Computed values

Tl3BiCl6 [Fm-3m] | LDA | V/N 33 Å³ per atom
MgCdZnO3 [Cm] | PBEsol | V/N 13 Å³ per atom
NaBiTi2O6 [C2/m], -1% biaxial strain in the (100) plane | CHGNet 0.3.0 (machine-learned potential) | V/N 16 Å³ per atom
AgGaO2 [I-42d] | PBE | V/N 14 Å³ per atom [measured: AgGaO2 (Pna21): volume 13.59 Å³/atom (293 K, diffraction)]
K2BiNbO6 [P4/mmm] | PBEsol | V/N 14 Å³ per atom
Pt2Pd3Ge2Sn3 [P3m1], at 4 GPa | r2SCAN | V/N 19 Å³ per atom
body-centered cubic Ta | LDA | V/N 17 Å³ per atom [measured: volume 18.01 Å³/atom (diffraction)]
BaTi2Sb2S [P4/mmm] | PBEsol | V/N 24 Å³ per atom